| Crystal | Symmetry | Case | Method | Remark | Result | observed |
|---|---|---|---|---|---|---|
| NiPtAl2 | P4/mmm | - | DFT-r2SCAN | - | average vacancy-set energy 0.71 eV | - |
| rhombohedral gadolinium oxide fluoride | - | - | an estimate of Ce³⁺'s light (r2SCAN+U ΔSCF and a learned potential's force constants, scaled to measurement) | - | estimated Ce³⁺ 5d→4f emission energy 3.08 eV | - |
| bismuth zinc vanadium oxide (BiZn<sub>2</sub>VO<sub>6</sub>) | No. 2 | - | HSEsol | - | computed bandgap 4.1 eV | band gap = 2.4 eV (powder, diffuse reflectance) |
| L12 TiCo3 | Pm-3m | (111) surface | DFT-r2SCAN | on (111), O next to Ti, H to Co and Ti | kinetic barrier to dissociation of surface-bound H<sub>2</sub>O with the r2SCAN meta-GGA 0.35 eV; r2SCAN transition-state energy for H<sub>2</sub>O dissociation -0.59 eV | - |